Q: What does DFT (PBEsol) give for a neutral Ir vacancy in Nb3Ir (Pm-3n) (32-atom supercell, Nb-rich conditions)?
A: The defect formation energy is 3.54 eV.

Q: What does MS2 give for a 2D form of PbSiAsSb (R3m) (2 monolayers) (remark: doubtful)?
A: The work function is 5.05 eV.

Task: estimate the DFT (PBE) result for a (0001)-oriented surface of Ti (P6/mmm) (film 7.5 angstroms in thickness).
Answer: surface energy 2.46 J/m2
Experimentally, Ti (phase not stated) has a mean surface energy of 1.69 J/m² (at the melting point).

Task: estimate the PET-OMat-S (machine-learned potential) result for IrCu5Al4 (C2/m).
Answer: bulk modulus 121 GPa

Task: estimate the DFT (r2SCAN) result for TaNbC2 (P-3m1).
Answer: density of states within about 0.4 eV of the Fermi level 0.408 states/eV per atom

Q: What does PBE0@PBE give for a sheet of HfSSe (P-3m1) (1 layer)?
A: The computed band gap is 2.23 eV.

Task: estimate the r²SCAN+D3(BJ) result for In2SeS (Pm).
Answer: mean spacing of the layers 8.362 Å

Q: What does DFT (PBEsol) give for a (110)-oriented surface of Sb2AsS2 (C2/m) (film 3.7 angstroms in thickness)?
A: The mean distance to the nearest neighbour is 2.443 Å, the distance between the film's outermost nuclei is 3.858 Å and the shortest distance between two atoms is 2.372 Å.

Task: estimate the PET-OMat-S (machine-learned potential) result for a (11-20)-oriented surface of TiMoNH (R3m) (film 7.4 angstroms in thickness).
Answer: surface energy 2.16 J/m2

Task: estimate the DFT (r2SCAN) result for K3RbNi2O4 (Amm2) (remark: doubtful: it includes the strain energy of another functional's geometry).
Answer: energy of mixing from Rb2NiO2 and K2NiO2 in the I4/mmm structure 7.073 meV/atom

Q: What does DFT (PBE) give for a (11-20)-oriented surface of TaNbC (P3m1) (film 7.8 angstroms in thickness)?
A: The mean distance to the nearest neighbour is 2.127 Å, the distance between the film's outermost nuclei is 6.121 Å and the shortest distance between two atoms is 2.093 Å.

Task: estimate the DFT (PBE) result for a neutral Se antisite on the Ge site in a sheet of GeSe2 (36 atoms per supercell).
Answer: electron affinity 4.41 eV

Task: estimate the DFT (PBE) result for Si substituting for B (next to 3 As and 1 Sb) in GaB2AsSb2 (P3m1) (1 in 8).
Answer: density of states within about 0.4 eV of the Fermi level 0.187 states/eV per atom

Q: What does DFT (PBE) give for the (010) surface of AgCu2Sn (P21/m) (9.0 Å film)?
A: The computed band gap is 0.00 eV.

Q: What does DFT (PBEsol) give for PtAu (P-6m2)?
A: The energy of formation is 0.05 eV/atom.

Q: What does DFT-LDA give for a neutral P vacancy (site 1 of 2) in Al4P3As (Amm2) (32-atom cell, from the pure elements) (remark: doubtful: it includes the strain energy of another functional's geometry)?
A: The defect formation energy is 4.30 eV.

Q: What does LAK give for C49 HfSi2?
A: The density of states within about 0.4 eV of the Fermi level is 0.237 states/eV per atom.

Task: estimate the DFT-LDA result for GaTe (I4/mcm).
Answer: volume 26.1 Å³/atom
Experimentally, GaTe (C2/m) has a volume of 29.94 Å³/atom (diffraction).

Task: estimate the DFT (PBEsol) result for a sheet of Pb6SnGeI16.
Answer: electron affinity 3.88 eV

Q: What does DFT-LDA give for Zn substituting for Ga (site 3 of 3) in Ga3AlN3P (Cm) (16.7% Zn)?
A: The computed gap between filled and empty levels is 0.000 eV.

Q: What does DFT-LDA give for a neutral Hf vacancy (site 3 of 3) in Hf5CN4 (R-3m) (30-atom cell, from the pure elements)?
A: The defect formation energy is 3.11 eV.

Q: What does revPBE+D3(BJ) give for a (110)-oriented surface of rock-salt SrS (film 4.2 angstroms in thickness)?
A: The electron affinity is 1.68 eV.

Q: What does MACE-MPA-0 (machine-learned potential) give for a (110)-oriented surface of CoFe3 (P4/mmm) (film 7.9 angstroms in thickness)?
A: The surface energy is 2.48 J/m2.

Task: estimate the PBE+D3 result for a (001)-oriented surface of KNa2AuO2 (Pnnm) (film 7.9 angstroms in thickness).
Answer: electron affinity 1.81 eV